Computed values

Task: estimate the hybrid DFT (HSE06) result for Rb2AsGeH (P21/m).
Answer: calculated band gap 0.88 eV

Q: What does hybrid DFT (HSE06) give for BiPbCa2O6 (R3)?
A: The calculated band gap is 0.00 eV.

Q: What does GW (G₀W₀@PBE) give for platinum(II) sulfide (P42/mmc) (+0.75% biaxial strain in the (001) plane)?
A: The calculated band gap is 1.14 eV.
In the lab, unstrained PtS (P42/mmc) shows an optical gap of 0.8 eV (298 K).

Task: estimate the DFT (r2SCAN) result for ordered Al0.875In0.125As (P-3m1).
Answer: density of states within about 0.4 eV of the Fermi level 0.216 states/eV per atom

Q: What does DFT (r2SCAN) give for EuAgTeF (P4/nmm)?
A: The volume is 22.3 Å³ per atom.

Q: What does SevenNet-l3i5 (machine-learned potential) give for TaRuCu2 (Pmmn)?
A: The bulk modulus is 194 GPa.

Q: What does DFT (r2SCAN) give for Na3ClI2 (Imm2)?
A: The mean electron effective mass is 0.39 electron masses.

Task: estimate the DFT-PBEsol result for Al2Ga2P3As (P3m1).
Answer: calculated smallest direct gap 1.320 eV

Task: estimate the hybrid DFT (HSE06) result for Ga3InAsSb3 (Amm2) (on the lattice of InAl3AsSb3).
Answer: onset of strong absorption (10 per μm) 1.774 eV, reflectance at 589 nm 41.49 %, refractive index at 589 nm 4.306, refractive index at 193 nm 1.046 and extinction coefficient at 193 nm 2.590

Task: estimate the hybrid DFT (HSE06) result for Sc4SiSe2S (Cmmm).
Answer: density of states within about 0.4 eV of the Fermi level 0.321 states/eV per atom

Q: What does PBEsol+DMFT give for SnAl4Co5 (P4/mmm)?
A: The largest lasting moment of a d shell in the paramagnet is 0.227 μB, the largest instantaneous moment of a d shell is 1.332 μB and the mass enhancement of the quasiparticles is 1.444.

Q: What does vdW-DF give for CrB-type scandium monosilicide (at 4 GPa)?
A: The volume is 18.1 Å³ per atom.

Task: estimate the DFT (r2SCAN) result for MgTi4Co5 (P4/mmm).
Answer: calculated band gap 0.00 eV

Task: estimate the DFT (r2SCAN) result for CuAg2PO4 (P1) (-0.8% uniaxial strain along [001]).
Answer: calculated smallest direct gap 1.182 eV

Task: estimate the DFT-PBEsol result for Ba3SrZn2O6 (C2) (remark: doubtful).
Answer: mean electron effective mass 0.60 electron masses

Q: What does MS2 give for VCoO4 (Cmmm) (-2% biaxial strain in the (100) plane)?
A: The density of states within about 0.2 eV of the Fermi level is 0.285 states/eV per atom.

Task: estimate the MVS result for gamma-nitrogen (at 4 GPa).
Answer: calculated band gap 6.49 eV
Experimentally, N2 (Pa-3) has an optical gap of 8.5 eV (film, 6 K, VUV absorption).

Task: estimate the PET-MAD-S 1.6 (machine-learned potential) result for AuPt2Sr6 (P-31m) (-1.2% biaxial strain in the (0001) plane).
Answer: volume 38.7 Å³ per atom

Task: estimate the DFT-PBEsol result for TlK2PO4 (Imm2) (-0.75% biaxial strain in the (001) plane) (remark: doubtful).
Answer: hole mass (harmonic mean over directions) 1.260 m_e

Q: What does DFT (r2SCAN) give for CuAu-type PtNi (+3% shear strain between [001] and [100])?
A: The calculated band gap is 0.00 eV.
Measurements on unstrained Pt0.5Ni0.5 (alloy, disordered fcc, Fm-3m) find a band gap of 0 eV (a metal, no gap).

Q: What does DFT (LDA) give for Ga2Co5Mn (I4/mmm) (+2% biaxial strain in the (110) plane)?
A: The density of states within about 0.2 eV of the Fermi level is 0.951 states/eV per atom, the spin polarisation near the Fermi level is -40.51 % and the largest spin moment on one atom is 2.651 μB.

Task: estimate the r2SCAN+D3(BJ) result for TeSe2 (P-3m1).
Answer: volume 27.3 Å³ per atom

Q: What does hybrid DFT (HSE06) give for Pb3MgS3Se (R3m) (+1.5% biaxial strain in the (0001) plane)?
A: The onset of strong absorption (10 per μm) is 2.480 eV, the reflectance at 589 nm is 37.02 %, the refractive index at 589 nm is 4.099, the extinction coefficient at 589 nm is 0.187, the refractive index at 193 nm is 1.128 and the extinction coefficient at 193 nm is 1.682.

Task: estimate the vdW-DF2 result for BiZnAg (Cmcm).
Answer: density of states within about 0.2 eV of the Fermi level 0.316 states/eV per atom